With DFT (PBEsol), we obtain for Mn2ZnS3 (space group C2/m) (C2/m order) (remark: not the ground state) a cell volume per atom of 16 Å3/atom. With DFT (PBE), we obtain for hP12-tungsten diboride ((10-10)-plane biaxial strain: -2.4%, cell clamped out of plane) an average DOS within approximately ±0.4 eV of the Fermi level of 0.258 states/eV per atom, a strain energy per atom of 30.10 meV per atom and a direction-averaged in-plane stress σip (positive for tension) of -22.60 GPa. Calculations on scandium lead niobium oxide (ScPb2NbO6) (space group Pmm2, orthorhombic) with revTPSS (remark: doubtful: it includes the strain energy of another functional's geometry) yield a heat of formation of -2.3 eV per atom. With GFN1-xTB (tight binding), we obtain for SnGe (space group Imm2) a cell volume per atom of 29 Å3/atom. Calculations on PbSnBr2I2 (space group R3m, rhombohedral) with DFT-LDA yield a CBM effective mass of 0.33 m_0. With DFT (PBEsol), we obtain for Magnéli phase V5O9 (space group P-1, triclinic) (biaxially strained by +0.8% in the (001) plane) an average DOS within approximately ±0.4 eV of the Fermi level of 0.559 states/eV per atom, a spin polarisation in the vicinity of the Fermi level of 80.04 %, a highest spin moment of any atom of 1.193 Bohr magnetons, a strain energy per atom of 1.338 meV per atom and a direction-averaged in-plane stress σip (positive for tension) of 2.850 GPa. Calculations on Fe2PtCo intermetallic (space group Pmm2, orthorhombic) with DFT (PBEsol) yield a heat of formation of -0.1 eV per atom. Calculations on Fe2CoAg intermetallic (space group Pmmm, orthorhombic) with EAM (force field) yield a compression modulus of 125 GPa. Calculations on tin molybdenum sulfide (SnMoS4) (space group P2/m, monoclinic) with DFT (PBE) yield an average DOS within approximately ±0.2 eV of the Fermi level of 0.404 states/eV per atom. With PET-OMat-S (machine-learned potential), we obtain for MnP-type palladium monogermanide a cell volume per atom of 17 Å3/atom. As measured, it has a volume of 15.75 Å³/atom (diffraction). With GW (G0W0 from PBE), we obtain for tetragonal rutile tin(IV) oxide a theoretical direct band gap of 2.428 eV. In experiments on it, the band gap is 3.6 eV (bulk). Calculations on HfZr3Si3Ge (space group Pm, monoclinic) with DFT (PBE) yield a heat of formation of -0.9 eV per atom. With PBE+U, we obtain for calcium iron tungsten oxide (Ca4Fe6WO16) (space group Fmm2, orthorhombic) a highest spin moment of any atom of 4.210 Bohr magnetons. With DFT (PBEsol), we obtain for aluminum gallium nitride (Al5GaN6) (space group P31m, trigonal) a CBM effective mass of 0.28 m_0. Calculations on SnGe3 (space group P3m1) with revPBE+D3(BJ) yield a cell volume per atom of 26 Å3/atom. With PET-MAD-S 1.6 (machine-learned potential), we obtain for CuPt-ordered InGaSb2 a cell volume per atom of 32 Å3/atom.